Computed values

When orthorhombic Cs₂ThF₆ in Immm is calculated with r²SCAN, the electron band mass is 2.40 m_0. When LaCoPdSb2 in P4/nmm is calculated with r²SCAN (remark: metallic, and in good metals electrons carry most of the heat), the K/μ is 2.56, the speed of longitudinal sound waves is 4.38 km s⁻¹, the S-wave velocity VS is 2.22 km s⁻¹, the vm is 2.49 km s⁻¹, the ΘD is 268 K and the minimal lattice thermal conductivity (k_min) is 0.64 W/(m K). We ran r²SCAN on orthorhombic TaNb₁₅ in Cmmm and found that its reflectance (λ = 450 nm) is 57 %, its reflectance (λ = 550 nm) is 53 %, its reflectance (λ = 633 nm) is 53 % and its reflectance (λ = 650 nm) is 54 %. We ran r²SCAN on monoclinic CrZn₂Al₈ in C2/m and found that its orbital-resolved DOS at EF for Cr 3d (eV⁻¹ per Cr atom) is 0.73, its orbital-resolved DOS at EF for Zn 3d (eV⁻¹ per Zn atom) is 0.015 and its orbital-resolved DOS at EF for Al 3p (eV⁻¹ per Al atom) is 0.24. We ran r²SCAN on SrMg2Au2In in P-3m1 and found that its electronic density of states N(EF) with SO coupling is 0.36 per eV per atom. Experimentally, TeOF2 (P21) has a volume of 15.07 Å³/atom (diffraction). When orthorhombic TeOF₂ in Pnna is calculated with r2SCAN+rVV10, the V/N is 17.1 Å³ per atom. When (NH4)2NbCl6 in Fm-3m is calculated with r2SCAN+rVV10 shifted to the HSE06 gap, the long-wavelength refractive index is 2.02, the clamped-ion dielectric permittivity ε(∞) is 4.07, the index of refraction n for 589 nm light is 1.40, the energy at which direct absorption first reaches 1 per micrometre is 1.66 eV, the calculated absorption onset relative to the band gap is 0.22 eV and the energy at which direct absorption first reaches 10 per micrometre is 1.66 eV. When tetragonal Sc₄MgAg in P4/mmm is calculated with r²SCAN, the rigidity modulus is 31.3 GPa, the Young's modulus is 79.9 GPa, the Poisson's coefficient ν is 0.28, the theoretical density is 3.78 g/cm3, the modulus of hydrostatic compression is 59.3 GPa and the universal anisotropy factor AU is 2.3. We ran r²SCAN on Nd2OSeF2 in P63/m and found that its average Bader volume of Nd is 16.9 Å3, its average Bader volume of O is 12.9 Å3, its average Bader volume of Se is 31.8 Å3 and its average Bader volume of F is 13.3 Å3. We ran r2SCAN+U on V4O7F5 in C2 and found that its unscreened plasma frequency is 1.11 eV, its rms band velocity at the Fermi level is 1.52 ×10⁵ m/s, its ρλ is 70.4 ×10⁻¹⁶ Ω m², its ħω_p,min is 0.48 eV, its ωp,max is 1.60 eV and its resistivity × MFP along the best axis is 43.3 ×10⁻¹⁶ Ω m². When orthorhombic Sc₆PdGa₂ in Immm is calculated with r²SCAN, the DOS(EF) is 0.59 per eV per atom. We ran r²SCAN on rhombohedral Tl₂PuTa₃O₁₂ in R-3m and found that its V/N is 16.3 Å³ per atom. When orthorhombic HfZrCu₆ in Pmm2 is calculated with r²SCAN, the CIE 1976 lightness is 76, the CIELAB a* is 3, the yellowness (b*) is 0.00 and the C* (CIELAB color) is 3. We ran HSE06 on trigonal CaEu₂I₆ in P-31m and found that its calculated Eg^dir is 3.35 eV and its calculated band gap including spin-orbit coupling is 2.99 eV. When triclinic LiCrV(PO₄)₂(OH)₂ in P1 is calculated with HSE06, the highest Cr on-site moment magnitude within atom-centered spheres is 2.42 Bohr magnetons and the highest V on-site moment magnitude within atom-centered spheres is 0.82 Bohr magnetons. When monoclinic W₅Mo₄ in C2/m is calculated with r²SCAN, the reflectance (λ = 450 nm) is 54 %, the reflectance (λ = 550 nm) is 57 %, the reflectance (λ = 633 nm) is 58 % and the reflectance (λ = 650 nm) is 57 %.